* Ni2GaO4 [Fd-3m], (100) surface: BEEF-vdW, on RPBE's structures adsorption energy of H by BEEF-vdW -1.17 eV
* Cd3Te2Se [Cc, No. 9], Br_Se: the study of a defect (r2SCAN+rVV10, against HSE06's band edges) defect's formation energy in mid-gap, under the growth that favours it 0.08 eV
* MnTaO4 [P-1], double counting: following, kelvin: 600, wavelength: 633: r2SCAN+DMFT at 600 K with no U on the anions, paramagnetic, at long wavelengths long-wave refractive index by DMFT 2.33
* TlCu2Te2 [I4/mmm]: r2SCAN+rVV10 shear modulus 16 GPa, Young's modulus 43 GPa
* Ca8Mn15SnSb16 [Cm, No. 8]: r2SCAN+rVV10 bulk modulus 47 GPa
* Lu2V2O7 [P-1, No. 2]: r2SCAN+U density 6.10 g/cm³, energy above competing phases 58 meV/atom
* MgInGaTe4 [I-4, No. 82], start: r²SCAN: GW (G0W0@r2SCAN) calculated band gap 2.49 eV
* Ca7ZnV8O16 [C2/m, No. 12]: r²SCAN shear modulus 93 GPa, Young's modulus 232 GPa
* Na2MgBr2Cl2 [Pbam], (011) surface: r2SCAN+rVV10 surface energy 0.32 J/m2
* LuTa3O9 [P21/m, No. 11]: r²SCAN shear modulus 114 GPa, Young's modulus 291 GPa
* Na2ZrTeO6 [R-3]: r²SCAN magnetic moment 0.00 μB/atom
* Mo4O11 [Pmc21, No. 26]: r2SCAN+U volume 15.5 Å³/atom [lab value: Mo4O11 (Pna21): volume = 15.03 Å³/atom (diffraction)]